Computed values

Q: What does PBEsol give for Ca-site In (In_{Ca}) in scheelite-type calcium molybdate [I4_1/a, no. 88] (1/4 substitution)?
A: The calculated largest eigenvalue gap in the neighborhood of the Fermi level is 2.585 eV and the calculated highest occupied to lowest unoccupied eigenvalue gap is 0.000 eV.
Measurements on undoped CaMoO4 (tetragonal scheelite, I41/a) find a band gap of 3.79 eV (powder, UV-vis diffuse reflectance).

Task: estimate the r2SCAN result for a neutral Sn self-interstitial (Sn_{i}) in monoclinic SnZnO2 [Pm, no. 6] (calculated in a cell of 32 atoms) (remark: doubtful: the result may have an error that comes from the set-up or the analysis).
Answer: maximum atomic displacement in the host lattice 1.868 Å

Q: What does HSE06 give for a neutral Si-on-Zn antisite (Si_{Zn}) in tetragonal LaZnAl2Si [I4mm, no. 107] (25-atom supercell, referenced to the pure elements) (remark: doubtful: it includes the strain energy of another functional's geometry)?
A: The formation energy E_f is 0.19 eV.

Q: What does PBEsol give for tetragonal AuGeP2 [I-42d, no. 122]?
A: The E_f is -0.01 eV per atom.

Q: What does HSE06 give for Si-site Ga (Ga_{Si}) in orthorhombic YCuSi [Pmmm, no. 47] (1/8 substitution)?
A: The density of states within about 0.4 eV of the Fermi energy is 0.369 states/eV per atom.

Q: What does optPBE-vdW give for a neutral missing Te atom (v_{Te}) (site 1 of 2) in rhombohedral ordered Cd0.625Zn0.375S0.75Te0.25 [R3m, no. 160] (calculated in a cell of 48 atoms)?
A: The calculated highest occupied to lowest unoccupied eigenvalue gap is 0.000 eV.

Task: estimate the PBEsol result for the (100) surface of tetragonal WCo2Ni [I4/mmm, no. 139] (t_film = 9.0 Å).
Answer: workfunction 4.91 eV

Q: What does r2SCAN give for a neutral K self-interstitial (K_{i}) in rhombohedral RbK2LaBr6 [R3, no. 146] (calculated in a cell of 40 atoms)?
A: The cell spin magnetic moment is 1 μB and the highest spin moment of any atom is 0.312 μB.

Task: estimate the LDA result for a (001)-oriented film of Au4Ag3In2 (around 8 Å in thickness, indices relative to the ordered structure's axes, outermost Ag exchanged for Sn).
Answer: calculated energy band gap 0.00 eV

Q: What does r2SCAN give for orthorhombic Ta3WAl12 [Immm, no. 71]?
A: The density of states within about 0.4 eV of the Fermi energy is 0.248 states/eV per atom and the ΔE_mix vs. I4/mmm TaAl3 and I4/mmm WAl3 is -5.768 meV atom⁻¹.

Q: What does AM05 give for Pd [Fm-3m]?
A: The density of states within about 0.4 eV of the Fermi energy is 1.810 states/eV per atom.

Q: What does r2SCAN give for a neutral In-on-Tl antisite (In_{Tl}) in monoclinic RbTlIn2I4 [P2/m, no. 10] (32-atom supercell, referenced to the pure elements)?
A: The formation energy E_f is 0.51 eV.